DFT results

crystal & space group & case & method & cell volume per atom [Å3/atom] & measured \\
\hline
tetragonal Fe4 Ga1 Ti3 & P4/mmm & +1.5% biaxial strain in the (001) plane & r²SCAN & 12.7 & - \\
Ag4In3Sn3 & P3m1 & - & GGA-PBEsol & 23.0 & - \\
Al6TeO12 & R-3 & - & MACE-MPA-0 (machine-learned potential) & 9.3 & - \\
CuAl2 & I4/mmm & - & HSE & 14.6 & CuAl2 (I4/mcm): volume 14.96 Å³/atom (diffraction) \\
tetragonal Hg2 In1 Li1 S2 Se2 & P-4 & +1% biaxial strain in the (001) plane & r²SCAN & 26.1 & - \\
orthorhombic Ca1 Ge1 O4 Sr1 & Cmcm & - & r²SCAN & 12.4 & - \\
trigonal Ba1 Pb2 Te3 & P-3m1 & -0.5% biaxial strain in the (0001) plane & rMS-RPBEl & 38.0 & - \\
orthorhombic Cd2 Hg1 S1 Se2 & Imm2 & - & HISS+SOC & 27.3 & - \\
tetragonal Ba2 O4 Ta1 & I4/mmm & - & TM & 16.0 & - \\
tetragonal iron mononitride (FeN) & I4/mmm & - & GAM & 9.4 & FeN (F-43m): volume 9.99 Å³/atom (diffraction) \\
orthorhombic Ga1 Pb3 Pd2 & Fmm2 & - & r²SCAN & 21.9 & - \\
cubic Cu3 Hg1 Te4 & P-43m & - & r²SCAN & 24.5 & - \\
tetragonal P1 Pt5 Ti1 & P4/mmm & +2% biaxial strain in the (001) plane & GGA-PBEsol & 15.2 & - \\
monoclinic Ag3 Fr4 Na1 S4 & C2/m & - & PET-MAD-S 1.6 (machine-learned potential) & 36.3 & - \\
orthorhombic Cu2 Ni3 Zn3 & Immm & -3% biaxial strain in the (001) plane & r²SCAN & 11.1 & - \\
monoclinic F3 Ni1 O1 & C2/m & -0.8% uniaxial strain along [010] & r²SCAN+rVV10 & 12.1 & - \\